{"formula": "3R-copper aluminum dioxide", "xc": "r2SCAN0", "cell volume per atom [Å^3/atom]": 9.8, "measured": "volume = 10.04 Å³/atom (diffraction)"}
{"formula": "TiBr2", "sg": "P-3m1", "xc": "revTPSS", "remark": "it relaxed far from the starting structure", "cell volume per atom [Å^3/atom]": 32.6}
{"formula": "CaC2-type LuC2", "sg": "I4/mmm", "xc": "PET-OMATPES (a learned potential that was trained on r2SCAN), at its own relaxed structure and not DFT's", "cell volume per atom [Å^3/atom]": 12.7}
{"formula": "huanzalaite (magnesium wolframate)", "xc": "r²SCAN", "remark": "of the electrons alone, at long wavelengths", "n": 2.03, "birefringence": 0.211, "measured": "refractive index = 1.988 (at 633 nm, least principal value, prism coupler)"}
{"formula": "TlSe-type thallium indium selenide", "xc": "rVV10", "a [Å]": 8.195, "c lattice constant [Å]": 6.995, "measured": "a = 8.084, c = 6.844 Å (TlSe type, 298 K, X-ray powder diffraction)"}
{"formula": "Sr2CaWO6", "sg": "P21/c", "xc": "HSE06", "computed E_gap [eV]": 4.70, "measured": "band gap = 3.6 eV (powder, diffuse reflectance)"}
{"formula": "cervantite (antimony dioxide)", "xc": "PBE", "a [Å]": 5.571, "length of lattice vector b [Å]": 4.912, "c lattice constant [Å]": 11.979, "measured": "a = 5.434, b = 4.809, c = 11.779 Å (single crystal, single-crystal X-ray diffraction, on the paper's own axes)"}
{"formula": "cubic cobaltosic oxide", "xc": "optB88-vdW", "a [Å]": 8.087, "measured": "a = 8.084 Å (spinel)"}
{"formula": "K2Ca(CO3)2", "sg": "R-3m", "xc": "HSE06+D3", "elastic stiffness constant C33 [GPa]": 56.8, "elastic stiffness constant C44 [GPa]": 13.8, "elastic stiffness constant C66 [GPa]": 45.5}
{"formula": "AlB2-type chromium diboride", "xc": "r2SCANh, Reuss's bound, as under hydrostatic pressure", "bulk modulus K [GPa]": 211, "measured": "bulk modulus = 240.2 GPa (single crystal, 300 K, rectangular parallelepiped resonance)"}
{"formula": "Tl2SnS3", "sg": "C2/m", "xc": "r2SCAN+D4", "cell volume per atom [Å^3/atom]": 27.9, "measured": "volume = 27.15 Å³/atom (diffraction)"}
{"formula": "C15 PrPt2", "xc": "MS2", "heat of formation [eV atom⁻¹]": -1.03}